Calculated properties

[PET-OMAD-S (machine-learned potential)] bismuth phosphate (I41/a, no. 88): mean atomic volume = 11.7 A^3/atom; vs lab value: BiPO4 (P21/m): volume = 13.44 Å³/atom (diffraction)
[DFT (PBEsol)] Rb4AlGa3Si2Ge2 (Imm2, no. 44): elastic-constant Debye temperature TD = 263.9 K
[mBEEF] ZrIrCoAl (F-43m, no. 216): formation enthalpy = -0.91 eV/atom
[DFT (r2SCAN)] Pb4CdTe5 (I4/mmm, no. 139): formation enthalpy = -0.47 eV/atom
[DFT (r2SCAN)] FrAlTe2 (P63/mmc, no. 194): mh* (harmonic average over directions) = 0.503 m_0
[DFT (r2SCAN)] VPdGeSi (Pmn21, no. 31), same cell size and shape as HfPdGeSi: mean density of states in a window of roughly ±0.2 eV centred on EF = 0.761 states/eV per atom, spin polarization near EF = 7.81 %, highest spin moment of any atom = 1.916 μB
[PET-MAD-S 1.6 (machine-learned potential)] MgTiAuPd (F-43m, no. 216): bulk modulus B = 103 GPa
[revM06] In5As4Sb (I-4, no. 82), [001]–[110] shear strain: +1.2% (remark: doubtful: the step to a band edge, which was taken from another method's bands, may not hold here): computed E_gap = 1.53 eV
[DFT (PBEsol)] RuPt3 (Cmmm, no. 65): mean density of states in a window of roughly ±0.2 eV centred on EF = 1.524 states/eV per atom, ⟨vF⟩ = 3.142 10⁵ m/s, Drude ħω_p (rms average over x, y and z) = 6.547 eV, orientation-averaged ρλ product = 4.817 10⁻¹⁶ Ω m²
[hybrid DFT (HSE06)] Mn3N (P6322, no. 182) (remark: not the ground state): total magnetic moment per atom = 3.01 μB/atom
[DFT (r2SCAN)] ZnSiN2 (R-3m), +1% uniaxial strain along [0001]: E(ε) − E(0) = 1.371 meV per atom, uniaxial stress (+ tensile, − compressive) = 5.048 GPa
[DFT (r2SCAN)] In2PdClBr3 (Amm2): computed lowest direct band-gap energy E_dir = 0.927 eV
[MS1] Pt5Zn (P4/mmm, no. 123): mean density of states in a window of roughly ±0.2 eV centred on EF = 1.173 states/eV per atom
[PET-OMat-S (machine-learned potential)] dinickel germanide (P63/mmc, no. 194), under biaxial strain of -1% in the (11-20) plane: lowest Γ-point phonon frequency excluding acoustic modes (imaginary reported as negative) = 85.66 cm-1
[r2SCAN+rVV10] Pt3Zn (P-6m2, no. 187): formation enthalpy = -0.27 eV/atom
[hybrid DFT (HSE06)] Cs2ZnSnCl6 (Fm-3m, no. 225): mean atomic volume = 29.8 A^3/atom